DFT results

GaAlSb2 [P3m1], (11-20) surface plane, 4.3 Å film / DFT-PBE / electron affinity χ 3.80 eV
SnPtS4 [C2/m], isolated sheet, 2 layers / DFT-PBEsol / electron affinity χ 5.15 eV
Cu6SbAsSe8 [Amm2] / DFT (r2SCAN) / mean As–neighbor distance (4 nearest neighbors) 2.481 Å
Co3Ge2 [P-6m2], (11-20) surface, 3.9 Å film / DFT-PBE / specific surface energy 1.30 J/m^2
TaWAs4 [Cm] / DFT (r2SCAN) / density of electronic states g(E) within roughly 0.4 eV on either side of the Fermi level 0.398 states/eV per atom
HfTiN2 [P4/mmm], Nb(Hf) defect, 1 in 8 / SCAN / density of electronic states g(E) within roughly 0.4 eV on either side of the Fermi level 0.382 states/eV per atom
vanadyl molybdate [P4/n], isolated sheet, 1 layer / r2SCAN+D3(BJ) / ΔEf -2.18 eV atom⁻¹
GeSi3O8 [P-4], As substituting for O (next to 2 Si), 1 in 16 / MS2 / net spin magnetic moment per cell 1 Bohr magnetons / maximum local spin moment 0.322 Bohr magnetons
MnBi2Se2Te2 [R3m], isolated sheet, 1 layer / rev-vdW-DF2 / avg. NN distance rNN 2.881 Å / vertical height h between the lowest and highest atoms 10.51 Å / cell length a 4.177 Å
Ru2PAs [Pmc2_1], (010) surface plane, 12.9 Å film / DFT-PBE / computed energy gap 0.00 eV
Ni2Al5 [C2/m], (100) surface plane, 8.9 Å film / PET-OMat-S (machine-learned potential) / specific surface energy 1.05 J/m^2
InAl3C3 [P-6m2] / DFT-PBEsol / density of electronic states g(E) within roughly 0.4 eV on either side of the Fermi level 0.261 states/eV per atom
α-quartz silica / HSE06@PBE / computed maximum bandgap in the neighbourhood of the Fermi energy 7.946 eV / computed occupied-unoccupied gap 7.946 eV; vs experimental value: band gap = 9.0 eV (quartz, approximate)
rock-salt rubidium fluoride, (001) surface plane, 17.2 Å film / DFT (r2SCAN) / electron affinity χ 0.34 eV
MnPdAs [P31m], V(As)× defect (next to 3 Mn and 6 Pd), 27-atom cell / SCAN / density of electronic states g(E) within roughly 0.4 eV on either side of the Fermi level 0.343 states/eV per atom / spin polarization around the Fermi energy 17.20 % / net spin magnetic moment per cell 37.12 Bohr magnetons / maximum local spin moment 4.204 Bohr magnetons
HfPt2Se3S2Te [Cm] / PET-OMAD-S (machine-learned potential) (remark: doubtful: it includes the strain energy of another functional's geometry) / HfPt2Se5Te–HfPt2S5Te mixing energy (Cm endmembers as reference) -5.271 meV atom⁻¹
silver indium telluride [R3m], (11-20) surface plane, 6.9 Å film / PW91 / electron affinity χ 4.65 eV
BiSbSe2Te [P2/m] / PBE+D3(BJ) / electron effective mass 0.11 m₀
rock-salt NbC [Fm-3m], (001) surface, 17.8 Å film / DFT-PBEsol / avg. NN distance rNN 2.185 Å / distance between the top and bottom atomic planes of the slab 15.69 Å / separation of the closest pair of atoms 2.082 Å
VNiSi [F-43m], (110) surface, 9.6 Å film / optB86b-vdW / maximum local spin moment 0.000 Bohr magnetons
HgGeSe2 [Pmn2_1], (100) surface plane, 3.9 Å film / PW91 / electron affinity χ 5.29 eV
rhombohedral graphite (carbon) / rev-vdW-DF2 / cell length a 2.466 Å / c 9.944 Å / mass density 2.286 g cm⁻³ / avg. NN distance rNN 1.424 Å / average layer spacing d_avg 3.315 Å; vs experimental value: a = 2.456, c = 10.044 Å (3-layer polytype, powder, X-ray diffraction); C (hexagonal, P63/mmc): density = 2.25 g/cm³ (293 K)
SnSi5Ge5C [Cm] / GFN1-xTB (tight binding) / average volume per atom 21.4 Å³ per atom
Hg2ZnTe3 [Cm], Cd substituting for Zn, 1 in 5 / PET-OMAD-S (machine-learned potential) / ΔE_sub 0.04 eV